Task: estimate the r2SCANh result for La₂H₄Te (P3̄m1, No. 164).
Answer: magnetic moment 0.00 μ_B/atom

Q: What does DFT-r2SCAN give for ordered Hf₀.₇₅Zr₀.₂₅N (Pm3̄m, No. 221)?
A: The average volume per atom is 11.7 A^3/atom.

Q: What does r2SCAN+rVV10 give for RuOCl₂F (P4₂/mnm, No. 136)?
A: The average volume per atom is 19.0 A^3/atom.

Q: What does DFT-r2SCAN give for AuNa₂Ge (P6₃/mmc, No. 194)?
A: The enthalpy of formation is -0.28 eV/atom.

Task: estimate the r2SCAN+D4 result for O (Fmmm, No. 69).
Answer: mass per unit volume 1.81 g/cm³ and decomposition energy (negative if stable) -67 meV/atom
In experiments on O (solid), the density is 1.568 g/cm³ (0 K).

Task: estimate the DFT-r2SCAN result for BaSF (Cmce, No. 64).
Answer: magnetic moment 0.00 μ_B/atom

Q: What does DFT-r2SCAN give for Li₂I₂O₈ (P1, No. 1) (remark: the magnetic order is undecided)?
A: The max. atomic moment is 0.57 μB, the spontaneous magnetization is 0.13 T and the lowest energy among non-FM spin configurations, referenced to FM is 0.0 meV per magnetic atom.

Task: estimate the r2SCAN+rVV10 result for rosiaite-type MnSb₂O₆.
Answer: max. atomic moment 4.30 μB, spontaneous magnetization 0.00 T and lowest energy among non-FM spin configurations, referenced to FM -6 meV per magnetic atom
In experiments on MnSb2O6 (P-31m), the saturation moment per atom is 0.5444 μB (powder, in a saturating field, 2.4 K, pulsed-field magnetisation up to 25 T). In experiments on MnSb2O6 (P321), the ordered moment is 4.12 μB (for Mn, 6 K, neutron powder diffraction).

Task: estimate the r2SCAN+rVV10 result for Mo₃NaS₆ (P6₃22, No. 182).
Answer: average volume per atom 19.6 A^3/atom

Task: estimate the DFT-r2SCAN result for Ni3Cu (R-3m).
Answer: average volume per atom 10.7 A^3/atom

Q: What does DFT-HSE06 give for W₂BiCsO₈ (P3̄, No. 147)?
A: The computed band-gap energy is 5.16 eV.

Q: What does r2SCAN+U give for UNa₃F₈ (I4/mmm, No. 139)?
A: The average volume per atom is 13.1 A^3/atom.

Q: What does DFT-HSE06 give for Ga₂HgTe₄ (I4̄2m, No. 121)?
A: The computed band-gap energy is 0.00 eV.

Q: What does PBEsol+DMFT at 600 K with a fixed double counting, paramagnetic give for Co₂CuS₃ (Imm2, No. 44) (double counting: fixed, kelvin: 600)?
A: The band gap of the paramagnetic state from DMFT is 0.0 eV, the ratio of the DMFT effective mass to the band mass is 2.3, the γ_DMFT per f.u. is 30.0 mJ/(mol K²), the largest dynamically screened local magnetic moment along a single axis in the paramagnetic phase (DMFT) is 1.0 μB and the largest equal-time local moment ⟨m_z²⟩^(1/2) from dynamical mean-field theory (DMFT) is 1.80 μB.

Q: What does DFT-PBE give for GaPt₂Dy (P6₃/mmc, No. 194)?
A: The mass per unit volume is 13.61 g/cm³, the decomposition energy (negative if stable) is -9 meV/atom and the electronic DOS g(E_F) is 0.48 per eV per atom.

Q: What does DFT-r2SCAN give for W₃Zn₂O₈ (R3m, No. 160)?
A: The average volume per atom is 11.5 A^3/atom.

Task: estimate the DFT-r2SCAN result for LaCdSbO (P4/nmm).
Answer: average volume per atom 23.1 A^3/atom

Task: estimate the r2SCAN+U+rVV10 result for Tl3MoCl5 (Cmcm).
Answer: max. atomic moment 2.84 μB, spontaneous magnetization 0.00 T and lowest energy among non-FM spin configurations, referenced to FM -41 meV per magnetic atom

Q: What does DFT-r2SCAN give for OsSBr₉ (R3, No. 146)?
A: The magnetization μ_0M (r2SCAN) is 0.00 T.

Q: What does DFT-r2SCAN give for AlPO₄ (C2, No. 5)?
A: The mass per unit volume is 2.09 g/cm³, the decomposition energy (negative if stable) is 13 meV/atom and the cohesive energy is 5.90 eV/atom.
When AlPO4 (trigonal, P3121) is measured, the density is 2.56 g/cm³ (single crystal, 298 K).

Q: What does DFT-r2SCAN give for TcCoO₃ (C2/c, No. 15)?
A: The computed band-gap energy is 0.82 eV.

Q: What does r2SCAN+rVV10 give for BiGaMgTe (Pmm2, No. 25)?
A: The computed band-gap energy is 0.00 eV.

Q: What does r2SCAN+rVV10 give for Ga₃CuAs₂Te₂ (P4̄m2, No. 115)?
A: The mass per unit volume is 5.71 g/cm³, the decomposition energy (negative if stable) is 16 meV/atom and the cohesive energy is 3.41 eV/atom.

Task: estimate the a learned potential result for Mn₂Sr₃O₈ (R3̄m, No. 166).
Answer: energy of the lowest competing structure from a structure search relative to this crystal (both relaxed with an MLIP only) 68 meV/atom

Q: What does DFT-r2SCAN give for Ta₂LaKO₇ (Amm2, No. 38)?
A: The average volume per atom is 15.2 A^3/atom.

Q: What does r2SCAN+rVV10 give for LiScSi (F-43m)?
A: The mass per unit volume is 2.17 g/cm³ and the cohesive energy is 3.98 eV/atom.

Q: What does DFT-r2SCAN give for RbBaGdH6 (P-6)?
A: The max. atomic moment is 6.90 μB, the spontaneous magnetization is 0.00 T and the lowest energy among non-FM spin configurations, referenced to FM is -5 meV per magnetic atom.

Task: estimate the r2SCAN+rVV10 result for Na₇Sb₆S₁₃ (P1̄, No. 2).
Answer: mass per unit volume 3.70 g/cm³, decomposition energy (negative if stable) 27 meV/atom, cohesive energy 3.29 eV/atom and electronic DOS g(E_F) 0.18 per eV per atom

Q: What does DFT-r2SCAN give for Ga₈CuSc₂ (P4/mmm, No. 123)?
A: The bulk modulus K is 85 GPa.

Task: estimate the r2SCANh result for Mg₂Li₄P₂Te (P3m1, No. 156).
Answer: computed minimum vertical gap between the valence and conduction bands 3.37 eV, mass per unit volume 2.55 g/cm³ and decomposition energy (negative if stable) 38 meV/atom

Q: What does GW (G₀W₀@r2SCAN) give for Lu2NbO5(OH) (P21)?
A: The computed band-gap energy is 5.92 eV.

Q: What does DFT-r2SCAN give for D0a Ni₃Ta?
A: The enthalpy of formation is -0.34 eV/atom.